{"formula": "LiGaF4", "sg": "Cmmm", "xc": "r2SCAN+U", "volume [Å^3/atom]": 10}
{"formula": "PbPdLu", "sg": "P-62m, #189", "xc": "DFT (PBE)", "volume [Å^3/atom]": 22}
{"formula": "AlLiGe", "sg": "P4/nmm, #129", "xc": "DFT (r2SCAN)", "volume [Å^3/atom]": 18, "experimental value": "AlLiGe (F-43m): volume = 17.81 Å³/atom (293 K, diffraction)"}
{"formula": "Pb2YPdO6", "sg": "Cmmm", "xc": "DFT (r2SCAN)", "volume [Å^3/atom]": 14}
{"formula": "Cd6Au7Ta3", "sg": "P4/mmm, #123", "xc": "DFT (LDA)", "volume [Å^3/atom]": 18}
{"formula": "AgRh2H2", "sg": "I4/mmm, #139", "xc": "DFT (r2SCAN)", "volume [Å^3/atom]": 10}
{"formula": "marcasite-type RuP2", "sg": "Pnnm, #58", "xc": "DFT (r2SCAN)", "volume [Å^3/atom]": 15, "experimental value": "volume = 14.42 Å³/atom (diffraction)"}
{"formula": "CaGaSiN3", "sg": "Cc", "xc": "DFT (PBE)", "volume [Å^3/atom]": 12}
{"formula": "ScLi4F7", "sg": "F-43m, #216", "xc": "DFT (r2SCAN)", "volume [Å^3/atom]": 12}
{"formula": "TaAuSr2O6", "sg": "I4/m, #87", "xc": "DFT (r2SCAN)", "volume [Å^3/atom]": 14}
{"formula": "L12-ordered PtFe3", "xc": "DFT (r2SCAN)", "volume [Å^3/atom]": 13, "experimental value": "volume = 12.97 Å³/atom (diffraction)"}
{"formula": "Zr3N2", "sg": "Fddd", "xc": "DFT (r2SCAN)", "volume [Å^3/atom]": 15}